Cu8Li5Zn (C2/m) / GGA-PBEsol / atomic volume 11.9 Å3/atom
Y3CuGa2Al3 (P-62m) / r²SCAN / atomic volume 19.7 Å3/atom
Sc3Zn2Ga (P4/mmm) / r²SCAN / atomic volume 18.5 Å3/atom
Ti8Ni2CuAg (I4/mmm) / optPBE-vdW / atomic volume 15.6 Å3/atom
IrRuRh3Pt2 (Cm) / vdW-DF-cx / atomic volume 14.1 Å3/atom
Ta3Ti3WCo5 (Imm2) / GGA-PBEsol / atomic volume 13.8 Å3/atom
MgPb4Se5 (C2/m) / MACE-MPA-0 (machine-learned potential) / atomic volume 28.4 Å3/atom
Mg5SSe4 (I-4) / PET-MAD-S 1.6 (machine-learned potential) / atomic volume 25.6 Å3/atom
Au2InSn (Pmmn) / r²SCAN / atomic volume 22.5 Å3/atom
SrScIn (P4/nmm) / r²SCAN / atomic volume 32.4 Å3/atom
high-temperature La2WO6 / HSE / atomic volume 15.0 Å3/atom; vs lab value: volume = 15.04 Å³/atom (298 K, diffraction)
K2CaSn2S4 (C2/m) / GGA-PBEsol / atomic volume 30.0 Å3/atom